CuFeSeTe [Pmm2], +1.6% biaxial strain in the (001) plane, other dimensions held | rev-vdW-DF2 | net moment: 0.00 μB per atom
WTi3O8 [C2/m] | r2SCAN | net moment: 0.16 μB per atom
TaCrC2 [P4/mmm] | WC | net moment: 0.52 μB per atom
Fe2TiO5 [Cmcm], +1.5% biaxial strain in the (100) plane | PBEsol | net moment: 0.00 μB per atom
L12 Pd3Fe [Pm-3m] | r2SCAN | net moment: 1.11 μB per atom [expt.: saturation moment per atom 0.975 μB (Cu3Au type (L1_2))]
AlBiFe2O6 [R3], -3% uniaxial strain along [0001] | PBEsol | net moment: 0.00 μB per atom
Heusler Ni2MnSn | PBE | net moment: 1.02 μB per atom [expt.: saturation moment per atom 1 μB (L2_1 Heusler, 3 K, SQUID M(H) extrapolated from 7 T)]
Co3Fe [C2/m], -2.4% biaxial strain in the (001) plane | PBEsol | net moment: 1.77 μB per atom
MnSiCO [Cm], +1.5% biaxial strain in the (001) plane, other dimensions held | PBE | net moment: 0.00 μB per atom
SrV2GeO6 [Cc] | PBE+U | net moment: 0.40 μB per atom
Cu2CoZr2F14 [C2/m] | PBE+U | net moment: 0.16 μB per atom
Ni16Cd6Ge7 [Fm-3m] | PBE | net moment: 0.00 μB per atom
YV2CoH6 [Amm2] | LDA | net moment: 0.08 μB per atom
CuBiVO4 [P4322] | r2SCAN | net moment: 0.14 μB per atom
Cs2FeCl4 [I4/mmm] | LDA | net moment: 0.57 μB per atom
rutile-type NiF2, +1.6% biaxial strain in the (001) plane, other dimensions held | r2SCAN | net moment: 0.00 μB per atom
Fe2PtPd [Pmmm] | WC | net moment: 1.66 μB per atom
Fe2Co2N [P4/mmm], at 10 GPa | PBE | net moment: 1.55 μB per atom
fcc Co, at 20 GPa | PBE (remark: doubtful) | net moment: 1.60 μB per atom [expt.: Co (cubic, Fm-3m) at ambient pressure: saturation moment per atom 1.745 μB (0 K, absolute saturation)]
TlSbVO4 [P4322] | r2SCAN | net moment: 0.00 μB per atom
L10 PdFe [P4/mmm], spins alternating (100) planes | PBEsol | net moment: 0.00 μB per atom [expt.: PdFe (alloy, Fm-3m): saturation moment per atom 1.685 μB (magnetic induction)]
Pr2MoN2O2 [P-6m2], at 2.5 GPa | PBE | net moment: 0.68 μB per atom
TiVS4 [P-3m1], on the lattice of HfVS4 | r2SCAN | net moment: 0.17 μB per atom
VO [R-3m], +1% uniaxial strain along [0001], other dimensions held | mBJ | net moment: 0.00 μB per atom
half-Heusler MnPdSb [F-43m], spins ferromagnetic | AM05 | net moment: 1.36 μB per atom [expt.: MnPdSb (C1b, F-43m): saturation moment per atom 1.32 μB]
RuMnO4 [Cmmm] | rSCAN (remark: doubtful) | net moment: 0.18 μB per atom
Y2CrMnO6 [P-6m2], -1.2% biaxial strain in the (10-10) plane | PBE | net moment: 0.70 μB per atom
ReSeTe [P3m1] | LDA | net moment: 0.00 μB per atom
Co2Cu3 [R-3m], +1.5% biaxial strain in the (0001) plane | LDA | net moment: 0.58 μB per atom
CoMnCSe [Pmn21], on the lattice of CoMnCTe | PBEsol | net moment: 0.61 μB per atom
Mn2Pd3Ni3 [P4mm] | PBEsol | net moment: 1.17 μB per atom
L10 NiFe [P4/mmm], +1% uniaxial strain along [100] | PBE | net moment: 1.64 μB per atom [expt.: unstrained Fe0.5Ni0.5 (alloy, Fm-3m): saturation moment per atom 1.65 μB (magnetisation)]